DFT results

| crystal | space group | case | experiment | method | remark | calculated smallest direct gap [eV] |
|---|---|---|---|---|---|---|
| Al2B2N3P | Pmm2 | at 0.5 GPa | - | SCAN | - | 2.331 |
| trigonal Bi₂SbTe₃ | #156 | - | - | PBE0@PBE | doubtful: the step to a band edge, which was taken from another method's bands, may not hold here | 0.557 |
| trigonal ordered Si₀.₅Ge₀.₅ | #164 | - | - | PBE0@PBE | - | 1.565 |
| trigonal AlGa₂P₂As | #156 | at 4 GPa | - | GW (G0W0 from PBE) | - | 2.474 |
| monoclinic ordered In₁.₅Al₀.₅O₃ | #8 | on the lattice of Ga3AlO6 | - | DFT-PBE | - | 1.098 |
| monoclinic GeSi₂N₄ | #11 | +0.8% uniaxial strain along [001] | - | PBE0@PBE | - | 5.815 |
| tetragonal ordered HgS₀.₈Se₀.₂ | #119 | - | - | DFT-HSE06 | - | 0.259 |
| tetragonal Cd₂SiO₄ (cadmium orthosilicate) | #139 | - | - | GW (G0W0 from PBE) | - | 2.931 |
| rhombohedral lead mercury sulfide (PbHgS₂) | #160 | at 4.5 GPa | - | HSE06@PBE | - | 1.781 |
| zinc-blende tin carbide | #216 | - | - | DFT-HSE06 | - | 1.429 |
| tetragonal cesium tin lead chloride (Cs₂SnPbCl₆) | #123 | +2% biaxial strain in the (001) plane, other dimensions held | - | DFT-HSE06 | - | 1.894 |
| trigonal B₆P₅N | #157 | - | - | DFT-PBE | - | 1.256 |
| trigonal ordered In₀.₅Al₀.₅N | #156 | -1.5% biaxial strain in the (0001) plane | In0.5Al0.5N (alloy, wurtzite, P63mc): optical gap 2.56 eV (film, sputtered on sapphire, degenerate n-type 10^20-10^21 cm-3, Burstein-Moss shifted) | HSE06@PBE | - | 2.099 |
| hexagonal molybdenum disilicide | - | - | - | WC | doubtful: the gap is so narrow that the bands may be crossed or inverted | 0.546 |
| rhombohedral scandium gallium magnesium oxide (ScGaMgO₄) | #160 | +4.5% biaxial strain in the (10-10) plane | - | r2SCAN+rVV10 | - | 3.129 |
| hexagonal boron nitride | - | +1.5% biaxial strain in the (0001) plane | BN (hexagonal (layered), P63/mmc): smallest direct gap 6.42 eV (film, 300 K, photocurrent excitation spectroscopy) | rev-vdW-DF2 | - | 3.406 |